First-principles data

compound, space group, system, lab value, theory, remark, calculated direct band gap [eV]
In3GaTe2Se2 (100) surface, C2, film thickness 4.1 Å, -, HSE, "doubtful: the cells may differ in a second way, such as a distortion that only some of them made, so their differences needn't come from the stated change", 2.279
Ge3Sn (11-20) surface, R3m, "d_slab = 8.5 Å, hydrogen termination", -, optB86b-vdW, -, 0.644
Cd3ZnSe2Te2, Cm, "(010) surface, 8.9 Å film", -, HSE06@PBE, -, 2.091
SiO2, C2221, "(110) surface, 4.4 Å film", "bulk SiO2 (P42/mnm): optical gap = 8.75 eV (single crystal, 290 K, optical absorption threshold)", HSE06@PBE, -, 7.466
rhombohedral Sb2Te3, R-3m, -, -, HSE, -, 0.346
Sc3InAlN5, Imm2, -, -, GGA-PBE, -, 1.176
Cd3SSeTe, Imm2, "(100) surface, 8.9 Å film", -, PBE0@PBE, -, 2.554
TiGe2O6, C2/c, -, -, HSE, -, 4.982